First-principles data

Within r²SCAN+rVV10, the (11-20) surface of trigonal RbKZn2P2 [P-3m1, #164] (film thickness 4.0 Å) is found to have a calculated Eg (direct) of 1.742 eV.
A freestanding sheet of monoclinic GeC [P2/m, #10] (layer number N = 1) was studied in HISS, where its calculated Eg (direct) equals 1.892 eV.
The (100) surface of AlBN2 [P-4m2] (4.2 Å film) was studied in HSE06, where its calculated Eg (direct) equals 2.420 eV.
Within HISS, the (100) surface of tetragonal BeZn3Te4 [I-42m, #121] (film thickness 8.9 Å) is found to have a calculated Eg (direct) of 1.942 eV.
The (11-20) surface of trigonal RbCdIrCl6 [P312, #149] (film thickness 13.0 Å) was studied in LDA, where its calculated Eg (direct) equals 0.819 eV.
Within r²SCAN, a freestanding sheet of monoclinic ZrSeTe [C2/m, #12] (layer number N = 1) (remark: doubtful: the gap is so narrow that the bands may be crossed or inverted) is found to have a calculated Eg (direct) of 0.311 eV.
The (11-20) surface of trigonal ordered MgSe0.5Te0.5 [P3m1, #156] (film thickness 13.2 Å) was studied in HISS, where its calculated Eg (direct) equals 3.567 eV.
A freestanding sheet of monoclinic PdP2S6 [C2, #5] (layer number N = 1) was studied in LDA, where its calculated Eg (direct) equals 0.983 eV.
The (100) surface of ScAlO3 perovskite [Pnma, #62] (film thickness 10.4 Å) was studied in HISS, where its calculated Eg (direct) equals 5.694 eV.
Within HSE06, the (100) surface of tetragonal ordered In0.2Ga0.8Sb [I-4, #82] (film thickness 9.8 Å) is found to have a calculated Eg (direct) of 1.247 eV.
When bulk As2Te3 (C2/m) is measured, the band gap is 1.0 eV (298 K). A sheet of beta-As2Te3 [R-3m] (1 layer) was studied in HSE06+D3, where its calculated Eg (direct) equals 1.008 eV and its orientationally averaged effective hole mass (harmonic average) equals 0.239 m_0.
A film with its surfaces parallel to the (010) planes of CaPb2Te3 (thickness ~10 Å, Sr replacing the outermost Ca atoms) was studied in SCAN+rVV10, where its calculated Eg (direct) equals 1.424 eV.
Zn2AlNO2 [Cmc21] was studied in GW (G0W0@PBEsol), where its calculated Eg (direct) equals 3.300 eV.
As measured, bulk GeO2 (rutile, P42/mnm) has a band gap of 4.6 eV (single crystal, spectroscopic ellipsometry). The (110) surface of monoclinic GeO2 [C2/m, #12] (film thickness 11.3 Å) was studied in r²SCAN, where its calculated Eg (direct) equals 2.326 eV.
Pb5SnTe6 [C2/m] was studied in PBEsol, where its calculated Eg (direct) equals 0.391 eV.
The (11-20) surface of YTlGeBr6 [P312] (3.6 Å film) was studied in PBEsol (remark: doubtful: the cell's symmetry or starting geometry may have kept it from a lower structure), where its calculated Eg (direct) equals 2.745 eV.
Within HSE06, the (11-20) surface of rhombohedral KMg2Cd2As3 [R-3m, #166] (film thickness 8.8 Å) is found to have a calculated Eg (direct) of 1.580 eV.
The (100) surface of orthorhombic ordered CdSe0.4Te0.6 [Imm2, #44] (film thickness 4.5 Å) was studied in HSE06, where its calculated Eg (direct) equals 2.741 eV.
The (100) surface of orthorhombic Ga3NPAs [Imm2, #44] (film thickness 7.4 Å) was studied in HSE06, where its calculated Eg (direct) equals 0.783 eV.
As measured, bulk CsIO3 (R3m) has a band gap of 4.2 eV (powder). The (100) surface of orthorhombic CsIO3 [Pmn2_1, #31] (film thickness 13.1 Å) was studied in HSE12s, where its calculated Eg (direct) equals 4.887 eV.
The (110) surface of Cs2RbGaF6 [Fm-3m] (9.7 Å film) was studied in HISS, where its calculated Eg (direct) equals 7.881 eV.
The (010) surface of CdZn2O3 [Cc] (5.0 Å film) was studied in HSE06, where its calculated Eg (direct) equals 2.389 eV.
Within LDA, a freestanding sheet of rhombohedral Po3Bi2 [R-3m, #166] (2 ML) (remark: doubtful: the gap is so narrow that the bands may be crossed or inverted) is found to have a calculated Eg (direct) of 0.366 eV.
When Sc2S3 (Fddd) is measured, the band gap is 2.8 eV. Within evGW0@r²SCAN, Sc2S3 [P-3m1] is found to have a calculated Eg (direct) of 4.222 eV.
The (010) surface of orthorhombic SrAu2SiSe4 [I222, #23] (film thickness 19.3 Å) was studied in HISS, where its calculated Eg (direct) equals 2.323 eV.
SnTeS4 [P2/m] was studied in HSE06+D3, where its calculated Eg (direct) equals 1.691 eV.
The (11-20) surface of rhombohedral K4BeP2 [R-3m, #166] (film thickness 5.5 Å) was studied in HSE06, where its calculated Eg (direct) equals 1.027 eV.
Within HSE06, the (010) surface of tetragonal Hf2RuPdBi2 [I-42d, #122] (film thickness 4.5 Å) is found to have a calculated Eg (direct) of 0.626 eV.
When bulk KBr (NaCl structure, Fm-3m) is measured, the band gap is 7.49 eV. Within GW (G0W0@r²SCAN), the (001) surface of rock-salt KBr (film thickness 16.4 Å) (remark: doubtful) is found to have a calculated Eg (direct) of 7.415 eV.
In the lab, bulk Cu2GeS3 (Cc) shows a band gap of 1.65 eV (powder, 295 K, quantum-efficiency edge). Within HSE06, the (100) surface of orthorhombic Cu2GeS3 [Imm2, #44] (film thickness 3.7 Å) is found to have a calculated Eg (direct) of 1.932 eV.
Within HISS, the (110) surface of monoclinic Pb2CdSeTe2 [C2/m, #12] (film thickness 8.3 Å) is found to have a calculated Eg (direct) of 2.171 eV.
The (010) surface of BaN6 [P21/m] (4.3 Å film) was studied in r²SCAN, where its calculated Eg (direct) equals 3.890 eV.